## PtSSe, sheet
PBE results
remark: doubtful
conduction band minimum below the vacuum level: 4.87 eV

## In2O3 (Pnma, orthorhombic)
r²SCAN results
remark: doubtful: it includes the strain energy of another functional's geometry
formation energy: -1.64 eV/atom
experimental value: In2O3 (Ia-3): formation enthalpy = -930.9 kJ/mol (298 K)

## MoTe2, 2D form
PBE+rVV10L results
remark: doubtful: it includes the strain energy of another functional's geometry
formation energy: -0.16 eV/atom

## CdGaS2Cl (P2/m, monoclinic)
MACE-MPA-0 (machine-learned potential) results
remark: doubtful: the cell is unstable against strain in DFT
compression modulus: 43 GPa

## Hf2GeSiO8 (Pmmm, orthorhombic)
PBE results
conduction-band effective mass: 0.39 m_0

## Rb2Fe2Si2O7 (P-31m)
PBE+U results
magnetization M: 0.61 μB per atom

## Mg5STe4 (R3m, rhombohedral)
r²SCAN results
conduction-band effective mass: 0.28 m_0

## RuNi (P4/mmm, tetragonal)
PBE results
remark: without LO-TO splitting
highest Γ-point phonon frequency: 228 cm-1

## NbN (Fm-3m, cubic)
SevenNet-l3i5 (machine-learned potential) results
Voigt–Reuss–Hill shear modulus: 49.76 GPa
aggregate Young's modulus Y (VRH): 141.5 GPa
c11: 523.4 GPa
c12: 190.6 GPa
c44: 15.19 GPa
Poisson's ratio νH in the Hill approximation: 0.422
experimental value: shear modulus = 165 GPa (Voigt average of elastic constants measured by neutron scattering), Young's modulus = 360 GPa (cubic, 298 K), C11 = 608 GPa (295 K, neutron scattering), C12 = 134 GPa (295 K, neutron scattering), C44 = 117 GPa (295 K, neutron scattering), Poisson's ratio = 0.26 (sound velocity)

## Sr2SbVO6 (P4/mmm, tetragonal)
revPBE results
density of electronic states g(E) within roughly 0.2 eV on either side of the Fermi level: 0.236 states/eV per atom
spin polarization ratio near the Fermi energy: 78.82 %
highest spin moment of any atom: 1.442 μ_B

## C15 HfNi2
r²SCAN results
volume per atom: 13.5 Å^3/atom
experimental value: volume = 13.72 Å³/atom (diffraction)

## Ge3Sn3Si2 (Cm)
PET-OMat-S (machine-learned potential) results
volume per atom: 28.9 Å^3/atom